Computed values

compound; symmetry; case; experiment; method; remark; result
RbK3Na2As2; P3m1; neutral V_Na (site 2 of 2), 32-atom simulation cell; -; DFT-LDA; -; "net spin moment of the cell 1 μB; largest spin moment on one atom 0.300 μB"
SnS; P4/nmm; (001) surface, 17.2 Å film; bulk SnS (orthorhombic, Pnma): band gap 1.07 eV (ceramic); MVS; -; theoretical band gap 0.98 eV
palmierite-type strontium orthovanadate; -; -; band gap 3.45 eV (powder, 295 K, UV-visible diffuse reflectance); RS-DDH; -; "theoretical widest gap near the Fermi level 6.295 eV; theoretical gap between filled and empty levels 6.295 eV"
Zn6S3Se2Te; P3m1; -; -; GGA-PBEsol; -; "theoretical widest gap near the Fermi level 0.217 eV; theoretical gap between filled and empty levels 0.217 eV"
TaNbSn (100); I4mm; slab thickness = 12.3 Å; -; DFT-LDA; -; density of states within about 0.2 eV of the Fermi level 0.690 states/eV per atom
PtCo3Al4; Im-3m; -; -; PET-OMat-S (machine-learned potential); -; formation energy -0.65 eV per atom
HfZr2NbN4 (11-20); R3m; slab thickness = 6.4 Å; -; GGA-PBEsol; -; density of states within about 0.2 eV of the Fermi level 0.478 states/eV per atom
RbAg2Cl3; Immm; -; -; GGA-PBEsol; -; lowest optical phonon at the zone centre (negative if imaginary) 25.15 cm⁻¹
Hf5Co2Au; I4/mcm; -; -; r2SCAN meta-GGA; -; density of states within about 0.4 eV of the Fermi level 0.854 states/eV per atom
BaSi2 (barium disilicide); P4332; neutral V_Si, 24-site supercell, μ_Si at the Si-rich limit; -; PET-OMat-S (machine-learned potential); -; formation energy 0.40 eV
Ca2MgCu3As4; C222; Ag_Cu (4-fold site), substitution level 1/9; -; HSE06 hybrid DFT; -; density of states within about 0.4 eV of the Fermi level 0.089 states/eV per atom
MgHgZn2S4; Cm; -; -; GGA-PBEsol; doubtful: it relaxed to a cell whose proportions differ from the given one's by over 8%; volume 21.5 Å³ per atom
Zr2Ni2Au; P4/mbm; -; -; GGA-PBEsol; -; theoretical band gap 0.00 eV
ZnTa2N4; Fd-3m; C_N, substitution level 1/32; -; HSE06 hybrid DFT; -; "theoretical widest gap near the Fermi level 1.415 eV; theoretical gap between filled and empty levels 0.000 eV"
Hf4ZrSe10; C2/m; sheet, 1 layer; -; r²SCAN+D3(BJ); -; electron affinity 4.97 eV
TaWN (10-10); P31m; slab thickness = 9.0 Å; -; GGA-PBEsol; -; work function 4.30 eV